We ran DFT-HSE06 on CsTl2BiBr6 [P21/c] and found that its calculated direct gap E_g^dir is 3.95 eV.
We ran HSEsol on Cs2 P2 Si1 [#72] and found that its calculated direct gap E_g^dir is 2.28 eV, its density is 3.69 g/cm³ and its energy relative to competing phases is -132 meV/atom.
When SrY2TiO6 [P21] is calculated with r²SCANh, the calculated direct gap E_g^dir is 4.75 eV and the density is 5.25 g/cm³.
We ran DFT-HSE06 on KCu3S2 [P-3m1] and found that its calculated direct gap E_g^dir is 2.58 eV. Measurements on KCu3S2 (C2/m) find a band gap of 1.46 eV (powder, UV-vis absorption).